GGA-PBEsol gives wurtzite zinc selenide a C33 of 124.5 GPa, a C44 of 23.52 GPa, a Poisson's ratio (Hill) of 0.311, a polycrystalline longitudinal sound velocity of 4.378 km s⁻¹, a transverse elastic wave velocity in the polycrystal of 2.294 km s⁻¹ and an elastic Debye temperature θ_D of 271.1 K. Experimentally, ZnSe (F-43m) has a longitudinal speed of sound of 4.58 km/s, a transverse speed of sound of 2.46 km/s and a Debye temperature of 271 K (calorimetric, low-temperature heat capacity). Experimentally, ZnSe (zinc blende, F-43m) has a Poisson's ratio of 0.28.

optB88-vdW predicts that Ruddlesden-Popper Ba₂O₄Zr (space group I4/mmm, tetragonal) has a C33 of 192.1 GPa and a C44 of 39.33 GPa.

rVV10 gives TiCu (space group P63/mmc) a C33 of 154.5 GPa, a C44 of 33.95 GPa and a largest on-site spin moment of 0.432 μB.

DFT-LDA predicts that Bi₂Mg₂Sr (space group P-3m1, trigonal) has a C33 of 66.17 GPa, a C44 of 28.98 GPa, a Poisson's ratio (Hill) of 0.234, a polycrystalline longitudinal sound velocity of 3.528 km s⁻¹, a transverse elastic wave velocity in the polycrystal of 2.080 km s⁻¹ and an elastic Debye temperature θ_D of 219.5 K.

GGA-PBEsol gives ordered Mg₀.₇₅Zn₀.₂₅O (space group R-3m, rhombohedral) a C33 of 333.2 GPa and a C44 of 86.94 GPa.

GGA-PBE gives Sn2CdS3 (space group P-3m1) a C33 of 85.41 GPa and a C44 of 24.83 GPa.

r²SCAN predicts that Ag₂GaInTe₄ (space group I-4, tetragonal) has a C33 of 55.71 GPa, a C44 of 21.76 GPa, a Poisson's ratio (Hill) of 0.339, a polycrystalline longitudinal sound velocity of 3.332 km s⁻¹, a transverse elastic wave velocity in the polycrystal of 1.644 km s⁻¹ and an elastic Debye temperature θ_D of 172.4 K.

GGA-PBEsol predicts that ordered Sc₀.₇₅In₀.₂₅N (space group P4/mmm, tetragonal) has a C33 of 354.0 GPa, a C44 of 143.0 GPa, a Poisson's ratio (Hill) of 0.221, a polycrystalline longitudinal sound velocity of 8.415 km s⁻¹, a transverse elastic wave velocity in the polycrystal of 5.037 km s⁻¹ and an elastic Debye temperature θ_D of 733.8 K.

DFT-LDA predicts that AlB2-type titanium diboride has a C33 of 495.1 GPa, a C44 of 286.2 GPa, a Poisson's ratio (Hill) of 0.127, a polycrystalline longitudinal sound velocity of 11.79 km s⁻¹, a transverse elastic wave velocity in the polycrystal of 7.706 km s⁻¹ and an elastic Debye temperature θ_D of 1246 K. Experimentally, it has a C33 of 454.5 GPa (single crystal, 300 K, rectangular parallelepiped resonance), a C44 of 250 GPa (single crystal), a Poisson's ratio of 0.11 (polycrystal), a longitudinal speed of sound of 10930 m/s, or 10.93 km/s (ceramic, about 1% porous, ultrasonic), a transverse speed of sound of 7450 m/s (ceramic, ultrasonic) and a Debye temperature of 807 K (calorimetric, low-temperature heat capacity).

GGA-PBE predicts that ordered In₀.₅Al₀.₅Sb (space group P-4m2, tetragonal) has a C33 of 63.63 GPa, a C44 of 30.24 GPa, a Poisson's ratio (Hill) of 0.265, an empirically estimated Vickers hardness of 3.580 GPa, a polycrystalline longitudinal sound velocity of 3.918 km s⁻¹ and a transverse elastic wave velocity in the polycrystal of 2.215 km s⁻¹.

GGA-PBE gives beta-AgMgSb (space group P4/nmm, tetragonal) a C33 of 79.43 GPa, a C44 of 12.83 GPa, a Poisson's ratio (Hill) of 0.364, a polycrystalline longitudinal sound velocity of 3.371 km s⁻¹, a transverse elastic wave velocity in the polycrystal of 1.558 km s⁻¹ and an elastic Debye temperature θ_D of 184.2 K. Experimentally, AgMgSb (I-4c2) has a longitudinal speed of sound of 3.36 km/s and a transverse speed of sound of 1.715 km/s.

r²SCAN gives BaNbS3 (space group P63/mmc) a C33 of 155.1 GPa, a C44 of 1.14 GPa and a Poisson's ratio (Hill) of 0.392.

PBE+D3(BJ) gives indium monotelluride (space group R3m, rhombohedral) a C33 of 32.57 GPa and a C44 of 11.30 GPa.

PBE+D4 predicts that CdI2-type magnesium chloride has a C33 of 19.60 GPa, a C44 of 4.20 GPa and a Poisson's ratio (Hill) of 0.259.

GGA-PBEsol predicts that ordered Sn₀.₇₅Si₀.₂₅O₂ (space group R-3, rhombohedral) has a C33 of 452.1 GPa, a C44 of 97.77 GPa, a Poisson's ratio (Hill) of 0.286, a polycrystalline longitudinal sound velocity of 7.460 km s⁻¹, a transverse elastic wave velocity in the polycrystal of 4.084 km s⁻¹ and an elastic Debye temperature θ_D of 626.8 K.

GGA-PBE gives silver subfluoride (Ag₂F) (space group P-3m1, trigonal) a C33 of 183.7 GPa, a C44 of 12.38 GPa, a Poisson's ratio (Hill) of 0.397, a polycrystalline longitudinal sound velocity of 3.509 km s⁻¹, a transverse elastic wave velocity in the polycrystal of 1.449 km s⁻¹ and an elastic Debye temperature θ_D of 195.8 K.

GGA-PBE gives AlN₃Sc₂ (space group P-3m1, trigonal) a C33 of 463.5 GPa and a C44 of 133.6 GPa.

GGA-PBEsol predicts that NbSi3C4 (space group P-4m2) has a C33 of 343.2 GPa, a C44 of 95.00 GPa, a Poisson's ratio (Hill) of 0.305, a polycrystalline longitudinal sound velocity of 8.991 km s⁻¹, a transverse elastic wave velocity in the polycrystal of 4.760 km s⁻¹ and an elastic Debye temperature θ_D of 706.6 K.

GGA-PBEsol predicts that H₄InTh₂ (space group I4/mcm, tetragonal) has a C33 of 215.6 GPa, a C44 of 64.98 GPa, a Poisson's ratio (Hill) of 0.237, a polycrystalline longitudinal sound velocity of 4.366 km s⁻¹, a transverse elastic wave velocity in the polycrystal of 2.561 km s⁻¹ and an elastic Debye temperature θ_D of 353.4 K.

DFT-LDA gives trigonal selenium (space group P3₁21, trigonal) (remark: doubtful: it relaxed to a cell whose proportions differ from the given one's by over 8%) a C33 of 117.9 GPa, a C44 of 47.75 GPa, a Poisson's ratio (Hill) of 0.235, a polycrystalline longitudinal sound velocity of 3.578 km s⁻¹, a transverse elastic wave velocity in the polycrystal of 2.106 km s⁻¹ and an elastic Debye temperature θ_D of 244.2 K. In experiments on it, the C33 is 76.1 GPa (trigonal, single crystal, 298 K), the C44 is 14.9 GPa (hexagonal, single crystal, 300 K), the Poisson's ratio is 0.27 (from measured elastic constants, ultrasonic), the longitudinal speed of sound is 3350 m/s, or 3.35 km/s (293 K) and the Debye temperature is 151.7 K (0 to 4.5 K, calorimetric). In experiments on Se (amorphous), the transverse speed of sound is 0.96 km/s (290 K).

GGA-PBEsol gives NaPSn (space group P6₃mc, hexagonal) a C33 of 44.29 GPa, a C44 of 13.28 GPa, a Poisson's ratio (Hill) of 0.246, a polycrystalline longitudinal sound velocity of 3.994 km s⁻¹, a transverse elastic wave velocity in the polycrystal of 2.317 km s⁻¹ and an elastic Debye temperature θ_D of 261.4 K.

DFT-LDA predicts that SbNbS4 (space group P-6m2) has a C33 of 69.92 GPa and a C44 of 1.74 GPa.

GGA-PBE gives F₆Hg₂Sn (space group P-31m, trigonal) a C33 of 46.95 GPa, a C44 of 18.54 GPa, a Poisson's ratio (Hill) of 0.390, a polycrystalline longitudinal sound velocity of 3.231 km s⁻¹, a transverse elastic wave velocity in the polycrystal of 1.372 km s⁻¹ and an elastic Debye temperature θ_D of 177.2 K.

GGA-PBEsol predicts that ordered RuSi₀.₂₅Ge₀.₇₅ (space group R3, rhombohedral) (at the lattice parameters of Co₄SiGe₃) has a C33 of 713.9 GPa, a C44 of 158.9 GPa, a Poisson's ratio (Hill) of 0.337, a polycrystalline longitudinal sound velocity of 7.748 km s⁻¹, a transverse elastic wave velocity in the polycrystal of 3.845 km s⁻¹ and an elastic Debye temperature θ_D of 568.0 K.

GGA-PBEsol predicts that wurtzite indium phosphide has a C33 of 130.1 GPa and a C44 of 26.53 GPa.

r2SCAN+rVV10 predicts that boron nitride (space group P-6m2, hexagonal) has a C33 of 38.07 GPa, a C44 of 6.56 GPa and a Poisson's ratio (Hill) of 0.218. Experiment gives BN (F-43m) a Poisson's ratio of 0.12 (single crystal, dense-aggregate value from single-crystal elastic constants).

GGA-PBEsol gives AlNaTe₂ (space group I4/mcm, tetragonal) a C33 of 78.77 GPa, a C44 of 12.81 GPa and a Poisson's ratio (Hill) of 0.343.

GGA-PBEsol gives Mg2CdZnSe4 (space group R-3m) a C33 of 122.7 GPa, a C44 of 31.70 GPa, a Poisson's ratio (Hill) of 0.300, a polycrystalline longitudinal sound velocity of 4.529 km s⁻¹, a transverse elastic wave velocity in the polycrystal of 2.421 km s⁻¹ and an elastic Debye temperature θ_D of 294.8 K.

PBE+D3(BJ) predicts that titanium disulfide (space group P-3m1, trigonal) (at the lattice parameters of SnS₂) has a C33 of 5.05 GPa, a C44 of 7.89 GPa and a Poisson's ratio (Hill) of -0.025.

GGA-PBEsol gives CdPbS₂ (space group P4/mmm, tetragonal) (at the lattice parameters of SnCdS₂) a C33 of 181.7 GPa, a C44 of 20.37 GPa, a Poisson's ratio (Hill) of 0.324, a polycrystalline longitudinal sound velocity of 4.194 km s⁻¹, a transverse elastic wave velocity in the polycrystal of 2.141 km s⁻¹ and an elastic Debye temperature θ_D of 256.5 K.

GGA-PBE predicts that AlGa₂N₃ (space group P3m1, trigonal) has a C33 of 385.9 GPa, a C44 of 92.40 GPa, a Poisson's ratio (Hill) of 0.251, an empirically estimated Vickers hardness of 16.24 GPa, a polycrystalline longitudinal sound velocity of 7.988 km s⁻¹ and a transverse elastic wave velocity in the polycrystal of 4.608 km s⁻¹.

GGA-PBEsol predicts that hexagonal cadmium sulfide has a C33 of 94.70 GPa, a C44 of 15.09 GPa, a Poisson's ratio (Hill) of 0.370, a polycrystalline longitudinal sound velocity of 4.179 km s⁻¹, a transverse elastic wave velocity in the polycrystal of 1.898 km s⁻¹ and an elastic Debye temperature θ_D of 218.2 K. In experiments on it, the C33 is 94.8 GPa (greenockite, single crystal, 298 K, constant electric field), the C44 is 15.04 GPa (hexagonal, single crystal, constant electric field), the Poisson's ratio is 0.364 (isotropic average of measured elastic constants), the longitudinal speed of sound is 4.5 km/s (300 K), the transverse speed of sound is 1800 m/s (hexagonal, point group 6mm, single crystal, shear mode) and the Debye temperature is 219 K (wurtzite, 0 K).